Computed values

With DFT-r2SCAN, we obtain for Li3AlGa2O6 (C2/m) an energy of formation of -2.44 eV/atom. With DFT-r2SCAN, we obtain for cubic Fe4MgY (F-43m, No. 216) a density of states within about 0.2 eV of the Fermi level of 0.710 states/eV per atom, a spin polarisation near the Fermi level of -58.32 % and a largest spin moment on one atom of 2.703 μB. Calculations on TaRu5 (Cmmm) with MS-B86bl yield a density of states within about 0.2 eV of the Fermi level of 0.958 states/eV per atom. Calculations on trigonal Al3As4Ga3P2 (P3m1, No. 156) with optPBE-vdW yield a mean electron mass of 0.10 m_e. With MGGAC, we obtain for orthorhombic Ag2GeS4Sr (I222, No. 23) a hole mass (harmonic mean over directions) of 0.444 m_e. Calculations on MgB2GeN4 (I-42m) (at 4 GPa) with DFT-r2SCAN yield a static permittivity of 11.0. Calculations on rhombohedral Cd3MgSSe3 (R3m, No. 160) (ε_biax = +1% in the (0001) plane) with DFT-PBEsol yield a lowest optical phonon at the zone centre (negative if imaginary) of 29.20 cm⁻¹. Calculations on trigonal MoS3SeTi (P3m1, No. 156) (uniaxial strain ε = +2.25% along [11-20]) with HSE06+D3(BJ) yield a volume of 18.1 Å³/atom. With r2SCAN0, we obtain for monoclinic Al4S3Se3 (Cm, No. 8) (remark: doubtful: it includes the strain energy of another functional's geometry) an energy of mixing from Al2Se3 and Al2S3 in the P3m1 structure of 12.16 meV/atom. Calculations on FeB-type HfSi (Pnma) with r2SCAN+SOC yield a volume of 16.9 Å³/atom. As measured, it has a volume of 16.97 Å³/atom (diffraction). Calculations on rhombohedral Cr3N2 (R-3m, No. 166) (uniaxially strained by -2.4% along [1-100], zero transverse strain) with DFT-PBEsol yield a lowest optical phonon at the zone centre (negative if imaginary) of 183.4 cm⁻¹. With DFT-PBEsol, we obtain for monoclinic Cs2MoO2S2 (C2/c, No. 15) an energy of formation of -1.59 eV/atom. With HSEsol, we obtain for cubic AlTi6Zn (Pm-3, No. 200) a Poisson's ratio (Hill average) of 0.250, a longitudinal speed of sound in a polycrystal of 6.723 km/s, a transverse speed of sound in a polycrystal of 3.881 km/s and an elastic Debye temperature of 510.8 K. With DFT-PBEsol, we obtain for Mg3Sc4Rh (P4/mmm) an elastic constant C33 of 52.72 GPa, an elastic constant C44 of 52.77 GPa, a largest spin moment on one atom of 0.058 μB, a Poisson's ratio (Hill average) of 0.329, a longitudinal speed of sound in a polycrystal of 4.967 km/s and a transverse speed of sound in a polycrystal of 2.510 km/s. Calculations on monoclinic O3SrTi (P2_1/m, No. 11) (uniaxial strain ε = +3% along [001]) with DFT-PBEsol yield a calculated smallest direct gap of 4.041 eV. When unstrained O3SrTi (Pm-3m) is measured, the smallest direct gap is 3.85 eV (spectroscopic ellipsometry at room temperature). Calculations on tetragonal Hg5S4Te (I-4m2, No. 119) with Stillinger-Weber (force field) (remark: without LO-TO splitting) yield a top optical phonon of 345 cm-1.